First-principles data

ordered W0.5Mo0.5SSe [Pm, monoclinic], -1.5% biaxial strain in the (001) plane by DFT-LDA (remark: doubtful) → conduction-band effective mass 0.49 m_0
KMgScN2 (potassium magnesium scandium nitride) [P-4m2, tetragonal] by PET-OMAD-S+D3(BJ) (machine-learned potential) → enthalpy of formation -0.95 eV/atom
α-beryllium chloride, +3.6% biaxial strain in the (001) plane by rVV10 → volume 22.9 A^3/atom [experiment: unstrained BeCl2 (Ibam): volume = 22.58 Å³/atom (diffraction)]
LaYTa2O8 (lanthanum yttrium tantalum oxide) [P2, monoclinic], +1.5% shear strain between [010] and [100] by MACE-MPA-0 (machine-learned potential) → E(ε) − E(0) 0.539 meV/atom, shear stress component 0.857 GPa
CaTiO2S [P4/mmm, tetragonal] by GGA-PBE (remark: doubtful) → average high-frequency dielectric constant 8.367, direction-averaged n(0) 2.893
ScTiN2 [P4mm] by GGA-PBEsol → N(E) within ~0.4 eV of E_F 0.282 states/eV per atom, energy per atom referenced to the P4/mmm-ordered phase with 22% unlike pairs -1.209 meV/atom
SnP3 (tin triphosphide) [R-3m, rhombohedral], at 2 GPa by GGA-PBE → cell parameter a 7.405 Å, lattice parameter c 10.46 Å, volumetric mass density 4.246 g/cc, average nearest-neighbour interatomic distance 2.345 Å [experiment: SnP3 (R-3m) at ambient pressure: density = 4.1 g/cm³ (273 K); SnP3 (SnP3 type, R-3m) at ambient pressure: a = 7.378, c = 10.512 Å (hexagonal axes)]
Ge2BiSbS5 [R3m, rhombohedral] by vdW-DF-cx → N(E) within ~0.2 eV of E_F 0.135 states/eV per atom
NbWO5 (niobium tungsten oxide) [I4mm, tetragonal] by PET-MAD-S 1.6 (machine-learned potential) → volume 18.3 A^3/atom
Sc-Ni compound ScNi3 [Pm-3m, cubic], on the lattice of ScPd3 by GGA-PBEsol → bulk elastic modulus 48 GPa
Li2IrReO6 (lithium iridium rhenium oxide) [R3, rhombohedral] by GGA-PBEsol → volume 9.9 A^3/atom
yellow thallium iodide by GW (G₀W₀@PBE) → calculated direct band gap 3.029 eV [experiment: band gap = 2.8 eV]